Li₂FeCuO₄ (#119), [001] axis strained uniaxially by -1% / DFT (PBEsol) / computed VBM–CBM gap 0.00 eV
AgCd₂AlS₄ (#31) / PET-MAD-S 1.6 (machine-learned potential) / G_Hill 17.72 GPa / E_VRH 48.54 GPa / νH 0.369 / vL (polycrystal) 4.433 km s⁻¹ / polycrystalline transverse sound velocity 2.018 km s⁻¹ / elastic Debye temperature θD 237.2 K
Ta₃TiSi₈ (#21), [010] axis strained uniaxially by +2.4% / DFT (r2SCAN) / N(E) within ~0.4 eV of EF 0.286 states/eV per atom / energy relative to the unstrained structure 7.431 meV/atom / uniaxial tensile stress (negative in compression) 7.023 GPa
InGaTe₂ (#23), (001)-plane biaxial strain: -0.8% / DFT (PBE) / energy relative to the unstrained structure 0.621 meV/atom / ⟨σ∥⟩ (tension positive) -0.382 GPa
PdPt₅Ge₃ (#38), under +5.4% shear between [100] and [001] / rVV10 / N(E) within ~0.2 eV of EF 0.217 states/eV per atom
Ga₂Al₂N₃Sb (#6), same cell size and shape as Ga₂Al₂N₃As / DFT (PBEsol) / mean nearest-neighbour distance 1.970 angstrom / mean distance d_avg of the 4 nearest atoms from the Sb site 2.477 angstrom
HfTe₂ (hafnium ditelluride) (#164) / PBE+rVV10L / mean atomic volume 30.0 A^3/atom
W₂MoTe₂SSe₃, 2D sheet, -1.5% in-plane biaxial strain / SCAN (remark: doubtful) / electron affinity (EA) 3.52 eV
NbCo2 (Fd-3m) / r2SCAN+rVV10 (remark: doubtful: a missing or small moment may come from starting with too little spin, or none) / G_Hill 133.3 GPa / E_VRH 341.8 GPa / c11 411.8 GPa / c12 186.7 GPa / c44 149.2 GPa; vs lab value: Young's modulus = 290 GPa (nanoindentation)
Li₃SbAs₂Cl₂ (#42), pressurized to 3 GPa / MS2 / N(E) within ~0.2 eV of EF 0.132 states/eV per atom
ε-iron monosilicide (#198), (111)-plane biaxial strain: -0.5% / DFT (PBE) / mean atomic volume 10.9 A^3/atom
Ni₄In₅Ga₃ (#215), same cell size and shape as Pt₄In₅Ga₃ / DFT (r2SCAN) (remark: doubtful) / N(E) within ~0.4 eV of EF 0.454 states/eV per atom